Simulation summary

According to DFT (PBE), ZnSnN2 (F-43m) has a crystal density of 6.247 g/cm³, an average distance from each atom to its closest neighbor of 2.062 Å and an a of 9.663 Å.
When Cs2PdC2 (P-3m1) is measured, a = 5.624, c = 5.298 Å (diffraction). According to DFT (PBEsol), trigonal cesium palladium carbide (Cs2PdC2) (P-3m1) has a crystal density of 4.639 g/cm³, an average distance from each atom to its closest neighbor of 2.216 Å, an a of 5.589 Å, a unit-cell parameter c of 5.243 Å and a mean Cs-site bond distance (CN = 12) of 3.631 Å.
Experiment gives Mg2SiO4 (forsterite, Pnma) a density of 3.22 g/cm³ (theoretical density). At the DFT (PBE) level, trigonal magnesium orthosilicate (Mg2SiO4) (P-3m1) shows a crystal density of 3.084 g/cm³, an average distance from each atom to its closest neighbor of 1.738 Å, an a of 5.385 Å, a unit-cell parameter c of 6.031 Å and a min. NN distance for Mg of 1.850 Å.
According to DFT (r2SCAN), cubic ZrGa3 intermetallic (Pm-3m) has a crystal density of 7.281 g/cm³, an average distance from each atom to its closest neighbor of 2.893 Å, an a of 4.092 Å and a mean Zr-site bond distance (CN = 12) of 2.893 Å.
According to DFT (PBEsol), cubic silver niobium sulfide (Ag3NbS4) (P-43m) has a crystal density of 4.337 g/cm³, an average distance from each atom to its closest neighbor of 2.396 Å, an a of 5.930 Å and a mean Ag-site bond distance (CN = 4) of 2.500 Å.
According to DFT (PBEsol), orthorhombic Ga2InN2Sb (Imm2) has a crystal density of 6.622 g/cm³, an average distance from each atom to its closest neighbor of 2.145 Å, an a of 3.226 Å, a b-axis length of 12.10 Å, a unit-cell parameter c of 5.191 Å and a mean N-site bond distance (CN = 4) of 2.051 Å.
As measured, unstrained WO3 (P21/c) has a density of 7.16 g/cm³ (crystalline, approximate). According to DFT (LDA), cubic tungsten trioxide (WO3) (Pm-3m) ((110)-plane biaxial strain: +1.6%) has a crystal density of 7.084 g/cm³ and an ε_⊥ (normal to the (110) plane) of -1.245 %.
When unstrained SnTe (Fm-3m) is measured, the density is 6.445 g/cm³ (single crystal, 300 K). According to DFT (PBEsol), beta-tin telluride ((001)-plane biaxial strain: -1%) has a crystal density of 6.707 g/cm³, an average distance from each atom to its closest neighbor of 3.113 Å, a shortest Sn–neighbor distance in the first coordination shell of 3.113 Å, a maximum first-shell bond length around tin of 3.146 Å and an ε_⊥ (normal to the (001) plane) of 0.031 %.
Measurements on ZrO2 (P21/c) find a density of 5.89 g/cm³ (baddeleyite, specific gravity) and a = 5.145, b = 5.208 Å (monoclinic (baddeleyite), on the paper's own axes). At the DFT (PBEsol) level, m-zirconia shows a crystal density of 5.878 g/cm³, an average distance from each atom to its closest neighbor of 2.081 Å, an a of 5.124 Å, a b-axis length of 5.209 Å, a unit-cell parameter c of 5.291 Å and a lattice angle β of the conventional cell of 99.58 deg.
According to DFT (PBEsol), orthorhombic Pd2CdAl3 intermetallic (Fmm2) has a crystal density of 6.720 g/cm³, an average distance from each atom to its closest neighbor of 2.609 Å, an a of 5.422 Å, a b-axis length of 8.802 Å, a unit-cell parameter c of 8.412 Å and a mean Cd-site bond distance (CN = 15) of 3.079 Å.
In the lab, MgTe (F-43m) shows a = 6.42 Å (zincblende). In the lab, MgTe (phase not stated) shows a density of 3.86 g/cm³. According to DFT (PBE), zincblende magnesium telluride has a crystal density of 3.660 g/cm³, an average distance from each atom to its closest neighbor of 2.818 Å, an a of 6.508 Å and a mean Mg-site bond distance (CN = 4) of 2.818 Å.
At the DFT (PBE) level, tetragonal lead calcium titanium oxide (PbCaTi2O6) (P4/mmm) shows a crystal density of 6.037 g/cm³, an average distance from each atom to its closest neighbor of 2.110 Å, an a of 3.921 Å, a unit-cell parameter c of 7.855 Å and a mean Pb-site bond distance (CN = 12) of 2.817 Å.
According to DFT (PBE), Pb2GaVO6 (P4/mmm) has a crystal density of 8.642 g/cm³, an average distance from each atom to its closest neighbor of 2.071 Å, an a of 3.915 Å, a unit-cell parameter c of 7.912 Å and a mean V-site bond distance (CN = 6) of 1.921 Å.
At the DFT (r2SCAN) level, rhombohedral AlBSb2 (R3m) shows a crystal density of 4.902 g/cm³, an average distance from each atom to its closest neighbor of 2.398 Å, an a of 4.032 Å, a unit-cell parameter c of 20.31 Å and an average distance from the Sb site to its first coordination shell of 2.455 Å.
According to DFT (PBE), monoclinic ordered ZnS0.25Se0.75 (Cm) has a crystal density of 4.842 g/cm³, an average distance from each atom to its closest neighbor of 2.424 Å, an a of 14.85 Å, a b-axis length of 4.001 Å, a unit-cell parameter c of 6.926 Å and a lattice angle β of the conventional cell of 117.8 deg.
At the rev-vdW-DF2 level, orthorhombic magnesium copper oxide (MgCuO2) (Amm2) shows a crystal density of 4.770 g/cm³, an average distance from each atom to its closest neighbor of 2.017 Å, an a of 2.870 Å, a b-axis length of 2.832 Å, a unit-cell parameter c of 10.27 Å and a mean Cu-site bond distance (CN = 5) of 2.079 Å.